{"compound": "LaO (lanthanum monoxide)", "space_group": "F-43m", "method": "r2SCAN meta-GGA", "volume per atom [Å3/atom]": 22.6}
{"compound": "Mg3Cd4Hg2Zn3S12", "space_group": "P31m", "method": "PET-MAD-S 1.6 (machine-learned potential)", "volume per atom [Å3/atom]": 23.3}
{"compound": "rock-salt LaS", "space_group": "Fm-3m", "method": "PBEsol+D3(BJ)", "volume per atom [Å3/atom]": 23.7, "measured": "volume 25.08 Å³/atom (diffraction)"}
{"compound": "Ca2Cu3O5", "space_group": "Immm", "method": "DFT (PBEsol)", "volume per atom [Å3/atom]": 11.1}
{"compound": "CoFe3", "space_group": "P4/mmm", "method": "MEAM (force field)", "volume per atom [Å3/atom]": 11.7}
{"compound": "CsBiO3", "space_group": "Pm-3m", "method": "revPBE", "volume per atom [Å3/atom]": 17.9}
{"compound": "Ge2SiC", "space_group": "R3m", "method": "SevenNet-l3i5 (machine-learned potential)", "remark": "doubtful: it relaxed to a cell whose proportions differ from the given one's by over 8%", "volume per atom [Å3/atom]": 16.3}
{"compound": "SnSiGe4N8", "space_group": "Pm", "method": "r2SCAN meta-GGA", "volume per atom [Å3/atom]": 12.6}
{"compound": "ZnHg2S2Se", "space_group": "P3m1", "method": "Stillinger-Weber (force field)", "volume per atom [Å3/atom]": 24.0}
{"compound": "SnGeO4", "space_group": "P2_1/c", "method": "DFT (PBE)", "volume per atom [Å3/atom]": 11.3}
{"compound": "TlGaSe2", "space_group": "I4/mcm", "method": "MACE-MPA-0 (machine-learned potential)", "volume per atom [Å3/atom]": 28.0, "measured": "volume 26.01 Å³/atom (diffraction)"}
{"compound": "HfSnS2Se2", "space_group": "Pm", "method": "PBE+D3(BJ)", "volume per atom [Å3/atom]": 23.9}